formula; symmetry; measured; method; result
CdMg3S4; C2/m; -; r²SCAN; "ρ 3.560 g/cm^3; ⟨dNN⟩ 2.614 angstrom; mean nearest-neighbour (NN) distance of cadmium for a coordination number of 6 2.693 angstrom"
Te2MoO9; P-3m1; -; PBEsol; "ρ 5.066 g/cm^3; ⟨dNN⟩ 1.887 angstrom; lattice constant a 5.350 angstrom; c-axis lattice parameter 6.548 angstrom; mean nearest-neighbour (NN) distance of tellurium for a coordination number of 6 1.895 angstrom"
Ga6AsP2Sb3; P31m; -; r²SCAN; "ρ 5.128 g/cm^3; ⟨dNN⟩ 2.457 angstrom; lattice constant a 7.115 angstrom; c-axis lattice parameter 6.798 angstrom; mean nearest-neighbour (NN) distance of arsenic for a coordination number of 4 2.525 angstrom; mean nearest-neighbour (NN) distance of phosphorus for a coordination number of 4 2.432 angstrom"
Co3NiO6; R3; -; PBE; "ρ 6.246 g/cm^3; ⟨dNN⟩ 1.900 angstrom; lattice constant a 4.829 angstrom; c-axis lattice parameter 13.09 angstrom; mean nearest-neighbour (NN) distance of nickel for a coordination number of 6 1.967 angstrom; mean nearest-neighbour (NN) distance of cobalt for a coordination number of 6 1.918 angstrom"
Li4V2MoWO8; P-1; -; r²SCAN; "ρ 6.465 g/cm^3; ⟨dNN⟩ 2.030 angstrom; lattice constant a 5.432 angstrom; unit-cell parameter b 5.531 angstrom; c-axis lattice parameter 5.534 angstrom; mean nearest-neighbour (NN) distance of molybdenum for a coordination number of 6 2.102 angstrom"
WZnSrBaO6; F-43m; -; r²SCAN; "ρ 7.248 g/cm^3; ⟨dNN⟩ 2.129 angstrom; lattice constant a 8.054 angstrom; mean nearest-neighbour (NN) distance of strontium for a coordination number of 12 2.849 angstrom; mean nearest-neighbour (NN) distance of barium for a coordination number of 12 2.849 angstrom"
Zn3MgI8; P-3m1; -; rev-vdW-DF2; "ρ 5.257 g/cm^3; ⟨dNN⟩ 2.866 angstrom; lattice constant a 8.161 angstrom; c-axis lattice parameter 6.768 angstrom; mean nearest-neighbour (NN) distance of magnesium for a coordination number of 6 2.904 angstrom; mean nearest-neighbour (NN) distance of zinc for a coordination number of 6 2.864 angstrom"
niobium monocarbide; Immm; NbC (B1 (rock salt), Fm-3m): density 7.78 g/cm³; PBE; "ρ 7.736 g/cm^3; ⟨dNN⟩ 2.241 angstrom; mean nearest-neighbour (NN) distance of niobium for a coordination number of 6 2.241 angstrom"
rhombohedral AlBiO3; -; density 8.201 g/cm³ (perovskite, from unit-cell volume), a = 5.375, c = 13.391 Å (powder); PBE; "ρ 8.237 g/cm^3; ⟨dNN⟩ 1.982 angstrom; lattice constant a 5.424 angstrom; c-axis lattice parameter 13.48 angstrom; mean nearest-neighbour (NN) distance of aluminum for a coordination number of 6 1.948 angstrom"
CdCaY4Se8; F-43m; -; r²SCAN; "ρ 4.536 g/cm^3; ⟨dNN⟩ 2.773 angstrom; lattice constant a 11.86 angstrom; mean nearest-neighbour (NN) distance of calcium for a coordination number of 4 2.786 angstrom; mean nearest-neighbour (NN) distance of cadmium for a coordination number of 4 2.705 angstrom"
Ta2N2SeS; P4mm; -; PBEsol; "ρ 10.57 g/cm^3; ⟨dNN⟩ 2.301 angstrom; mean nearest-neighbour (NN) distance of sulfur for a coordination number of 13 2.877 angstrom; mean nearest-neighbour (NN) distance of selenium for a coordination number of 13 2.887 angstrom"
MgGeTi2O6; R3; -; PBEsol; "ρ 4.409 g/cm^3; ⟨dNN⟩ 1.933 angstrom; lattice constant a 5.146 angstrom; c-axis lattice parameter 14.22 angstrom; mean nearest-neighbour (NN) distance of magnesium for a coordination number of 6 2.116 angstrom; mean nearest-neighbour (NN) distance of germanium for a coordination number of 6 2.257 angstrom"
LuY3N4; Pm-3m; -; PBE; "ρ 7.176 g/cm^3; ⟨dNN⟩ 2.433 angstrom; lattice constant a 4.865 angstrom; mean nearest-neighbour (NN) distance of yttrium for a coordination number of 6 2.433 angstrom; mean nearest-neighbour (NN) distance of lutetium for a coordination number of 6 2.433 angstrom"
Sn2La3Ca; P-3m1; -; PBE; "ρ 5.979 g/cm^3; ⟨dNN⟩ 3.338 angstrom; lattice constant a 5.626 angstrom; c-axis lattice parameter 7.034 angstrom; mean nearest-neighbour (NN) distance of lanthanum for a coordination number of 11 3.576 angstrom; mean nearest-neighbour (NN) distance of calcium for a coordination number of 11 3.665 angstrom"
Sc4C3N; Pm-3m; -; PBE; "ρ 3.822 g/cm^3; ⟨dNN⟩ 2.320 angstrom; lattice constant a 4.639 angstrom; mean nearest-neighbour (NN) distance of nitrogen for a coordination number of 6 2.320 angstrom; mean nearest-neighbour (NN) distance of carbon for a coordination number of 6 2.320 angstrom"
AgP2BiSe6; P21; -; PBE; "ρ 4.812 g/cm^3; ⟨dNN⟩ 2.316 angstrom; lattice constant a 7.144 angstrom; unit-cell parameter b 7.834 angstrom; c-axis lattice parameter 10.52 angstrom; conventional unit-cell parameter β 91.15 deg"
Cd2Mg6Hg2S8TeSe; Pm; -; PBEsol; "ρ 4.137 g/cm^3; ⟨dNN⟩ 2.488 angstrom; lattice constant a 7.103 angstrom; unit-cell parameter b 4.136 angstrom; c-axis lattice parameter 17.05 angstrom; conventional unit-cell parameter β 98.24 deg"
Nb2P2SeS; Imm2; -; PBEsol; "ρ 6.036 g/cm^3; ⟨dNN⟩ 2.484 angstrom; mean nearest-neighbour (NN) distance of selenium for a coordination number of 4 2.648 angstrom; mean nearest-neighbour (NN) distance of sulfur for a coordination number of 4 2.641 angstrom"
Ta5Sb4; I4/m; a = 10.236, c = 3.542 Å (293 K, diffraction); PBEsol; "ρ 12.54 g/cm^3; ⟨dNN⟩ 2.794 angstrom; lattice constant a 10.23 angstrom; c-axis lattice parameter 3.524 angstrom; mean nearest-neighbour (NN) distance of antimony for a coordination number of 6 2.849 angstrom"
TiZrPbSnO6; Imm2; -; PBEsol; "ρ 6.972 g/cm^3; ⟨dNN⟩ 2.026 angstrom; lattice constant a 5.607 angstrom; unit-cell parameter b 5.662 angstrom; c-axis lattice parameter 8.417 angstrom; mean nearest-neighbour (NN) distance of lead for a coordination number of 8 2.702 angstrom"
NbHf2AlO8; I-4; -; r²SCAN; "ρ 8.027 g/cm^3; ⟨dNN⟩ 1.888 angstrom; lattice constant a 4.918 angstrom; c-axis lattice parameter 10.35 angstrom; mean nearest-neighbour (NN) distance of hafnium for a coordination number of 8 2.185 angstrom"
Mn2P2As3BrCl2; Cm; -; rev-vdW-DF2; "ρ 4.203 g/cm^3; ⟨dNN⟩ 2.436 angstrom; lattice constant a 6.672 angstrom; unit-cell parameter b 11.66 angstrom; c-axis lattice parameter 5.558 angstrom; conventional unit-cell parameter β 90.11 deg"
Na4SeSO8; F222; -; LDA; "ρ 3.126 g/cm^3; ⟨dNN⟩ 1.772 angstrom; lattice constant a 5.894 angstrom; unit-cell parameter b 9.740 angstrom; c-axis lattice parameter 12.25 angstrom; mean nearest-neighbour (NN) distance of sulfur for a coordination number of 4 1.487 angstrom"
PtPdSi; Pm; -; PBEsol; "ρ 12.90 g/cm^3; ⟨dNN⟩ 2.436 angstrom; lattice constant a 6.374 angstrom; unit-cell parameter b 3.560 angstrom; c-axis lattice parameter 6.418 angstrom; conventional unit-cell parameter β 119.0 deg"
Si5C3Sn2; Imm2; -; PBEsol; "ρ 4.221 g/cm^3; ⟨dNN⟩ 2.082 angstrom; lattice constant a 3.281 angstrom; unit-cell parameter b 3.681 angstrom; c-axis lattice parameter 26.96 angstrom; mean nearest-neighbour (NN) distance of carbon for a coordination number of 4 1.995 angstrom"
Sn2MoNbS5Se3; Cm; -; rev-vdW-DF2; "ρ 4.950 g/cm^3; ⟨dNN⟩ 2.498 angstrom; lattice constant a 24.26 angstrom; unit-cell parameter b 3.542 angstrom; c-axis lattice parameter 6.665 angstrom; conventional unit-cell parameter β 105.3 deg"
NiBiP; Pca21; -; PBEsol; "ρ 9.293 g/cm^3; ⟨dNN⟩ 2.378 angstrom; lattice constant a 6.004 angstrom; unit-cell parameter b 5.851 angstrom; c-axis lattice parameter 6.076 angstrom; mean nearest-neighbour (NN) distance of bismuth for a coordination number of 4 2.709 angstrom"
KRb2AsCl6; Fm-3m; -; r²SCAN; "ρ 2.604 g/cm^3; ⟨dNN⟩ 2.800 angstrom; lattice constant a 10.83 angstrom; average Cl nearest-neighbor distance 2.486 angstrom"
GaIn3C6N12; R3; -; PBEsol; "ρ 3.684 g/cm^3; ⟨dNN⟩ 1.397 angstrom; lattice constant a 5.970 angstrom; c-axis lattice parameter 28.66 angstrom; mean nearest-neighbour (NN) distance of gallium for a coordination number of 6 2.084 angstrom; mean nearest-neighbour (NN) distance of indium for a coordination number of 6 2.230 angstrom"
NbTa3Bi2Ge4Sb2; I4mm; -; PBEsol; "ρ 11.39 g/cm^3; ⟨dNN⟩ 2.758 angstrom; lattice constant a 5.301 angstrom; c-axis lattice parameter 16.47 angstrom; mean nearest-neighbour (NN) distance of niobium for a coordination number of 9 2.850 angstrom; mean nearest-neighbour (NN) distance of tantalum for a coordination number of 9 2.843 angstrom"
ScIn2Al2GaN6; Cm; -; PBE; "ρ 5.071 g/cm^3; ⟨dNN⟩ 1.985 angstrom; lattice constant a 12.26 angstrom; unit-cell parameter b 3.343 angstrom; c-axis lattice parameter 7.957 angstrom; conventional unit-cell parameter β 104.5 deg"
NbTi2Hf2C2N3; Imm2; -; r²SCAN; "ρ 9.295 g/cm^3; ⟨dNN⟩ 2.187 angstrom; lattice constant a 3.141 angstrom; unit-cell parameter b 4.437 angstrom; c-axis lattice parameter 15.68 angstrom; mean nearest-neighbour (NN) distance of nitrogen for a coordination number of 6 2.226 angstrom"